{"formula": "rhombohedral Li2TaNbO6", "sg": "R-3", "case": "+3% [11-20] uniaxial strain, lateral dimensions fixed", "xc": "HSE06@PBE", "theoretical smallest valence-to-conduction band gap at the same k-point [eV]": 4.714}
{"formula": "InGa3Se3S", "sg": "P3m1", "case": "at 4 GPa", "xc": "HSE06@PBE", "theoretical smallest valence-to-conduction band gap at the same k-point [eV]": 1.536}
{"formula": "tetragonal Hf3ZrO8", "sg": "P-42m", "case": "+1% biaxial strain parallel to (001), zero out-of-plane strain", "xc": "DFT (PBEsol)", "theoretical smallest valence-to-conduction band gap at the same k-point [eV]": 4.278}
{"formula": "Cu2In2S3Se", "sg": "C2", "case": "-1.5% biaxial strain in the (001) plane, other dimensions held", "xc": "DFT (PBEsol)", "remark": "doubtful: the gap is so narrow that the bands may be crossed or inverted", "theoretical smallest valence-to-conduction band gap at the same k-point [eV]": 0.061, "experiment": "CuInSe0.5S1.5 (alloy, I-42d): band gap 1.33 eV (film, 295 K, optical transmission)"}
{"formula": "NaBiS2", "sg": "R-3m", "case": "-1.5% biaxial strain in the (0001) plane, other dimensions held", "xc": "HSE06@PBE", "theoretical smallest valence-to-conduction band gap at the same k-point [eV]": 2.279, "experiment": "NaBiS2 (alloy, Fm-3m): band gap 1.4 eV (nanostructure, optical absorption)"}
{"formula": "orthorhombic GaAlAsSb", "sg": "Pmm2", "xc": "DFT (PBE)", "remark": "doubtful: the gap is so narrow that the bands may be crossed or inverted", "theoretical smallest valence-to-conduction band gap at the same k-point [eV]": 0.221}
{"formula": "half-Heusler HfPtGe", "xc": "HSEsol", "theoretical smallest valence-to-conduction band gap at the same k-point [eV]": 2.122}
{"formula": "monoclinic Ga5AlP3As3", "sg": "Pm", "case": "ε_biax = +3.6% in the (010) plane", "xc": "PBE0@PBE", "theoretical smallest valence-to-conduction band gap at the same k-point [eV]": 1.682}
{"formula": "rhombohedral BAl5N6", "sg": "R32", "xc": "DFT-LDA", "theoretical smallest valence-to-conduction band gap at the same k-point [eV]": 3.614}
{"formula": "tetragonal Pb2HfTiO6", "sg": "P4/mmm", "case": "5 GPa", "xc": "PBE0", "theoretical smallest valence-to-conduction band gap at the same k-point [eV]": 3.526}
{"formula": "double perovskite Cs2AgInBr6", "sg": "Fm-3m", "xc": "HSE06 hybrid DFT", "theoretical smallest valence-to-conduction band gap at the same k-point [eV]": 1.344, "experiment": "optical gap 2.36 eV (powder, diffuse reflectance)"}
{"formula": "trigonal Hf2PtS4Se2", "sg": "P-3m1", "xc": "rev-vdW-DF2", "theoretical smallest valence-to-conduction band gap at the same k-point [eV]": 1.300}
{"formula": "β-quartz SiO2", "case": "[11-20]–[1-100] shear strain: +1.5%", "xc": "HSE06@PBE", "theoretical smallest valence-to-conduction band gap at the same k-point [eV]": 7.561, "experiment": "unstrained SiO2 (P42/mnm): optical gap 8.75 eV (single crystal, 290 K, optical absorption threshold)"}
{"formula": "cubic CsSnBr3", "case": "uniaxially strained by -2% along [110]", "xc": "DFT (PBEsol)", "theoretical smallest valence-to-conduction band gap at the same k-point [eV]": 0.537}
{"formula": "monoclinic HfO2", "sg": "P2_1/c", "xc": "HSE06@PBE", "theoretical smallest valence-to-conduction band gap at the same k-point [eV]": 5.970, "experiment": "smallest direct gap 5.61 eV (monoclinic, powder, 300 K, diffuse reflectance)"}
{"formula": "hexagonal Al2TeSe", "sg": "P-6m2", "xc": "PBEsol+D3", "theoretical smallest valence-to-conduction band gap at the same k-point [eV]": 1.066}
{"formula": "orthorhombic Nb2S5", "sg": "Pmmn", "xc": "DFT-LDA", "theoretical smallest valence-to-conduction band gap at the same k-point [eV]": 0.718}
{"formula": "monoclinic RuAs4", "sg": "P2_1/c", "xc": "DFT (PBE)", "remark": "doubtful: the gap is so narrow that the bands may be crossed or inverted", "theoretical smallest valence-to-conduction band gap at the same k-point [eV]": 0.328}
{"formula": "orthorhombic In2TeS", "sg": "Fmmm", "xc": "DFT (PBE)", "remark": "doubtful: the gap is so narrow that the bands may be crossed or inverted", "theoretical smallest valence-to-conduction band gap at the same k-point [eV]": 0.070}
{"formula": "tetragonal Pb2SSe", "sg": "P4/nmm", "xc": "HSE06 hybrid DFT", "theoretical smallest valence-to-conduction band gap at the same k-point [eV]": 0.841, "experiment": "PbS0.5Se0.5 (alloy, Fm-3m): band gap 0.33 eV (300 K)"}
{"formula": "GaAl3As3Sb", "sg": "R3m", "xc": "HSE06 hybrid DFT", "theoretical smallest valence-to-conduction band gap at the same k-point [eV]": 1.027}
{"formula": "monoclinic Ga3AlO6", "sg": "Cm", "xc": "r2SCAN+D3(BJ)-ATM", "theoretical smallest valence-to-conduction band gap at the same k-point [eV]": 3.457, "experiment": "Al0.5Ga1.5O3 (alloy, monoclinic beta, C2/m): band gap 5.15 eV (film, XPS energy loss onset)"}
{"formula": "tetragonal GeO2", "case": "[100]–[001] shear strain: +6.75%", "xc": "PW91", "theoretical smallest valence-to-conduction band gap at the same k-point [eV]": 1.214, "experiment": "unstrained GeO2 (rutile, P42/mnm): band gap 4.68 eV"}
{"formula": "pyrite-type HAlO2", "case": "uniaxially strained by +1.6% along [001]", "xc": "HSE06@PBE", "theoretical smallest valence-to-conduction band gap at the same k-point [eV]": 7.251}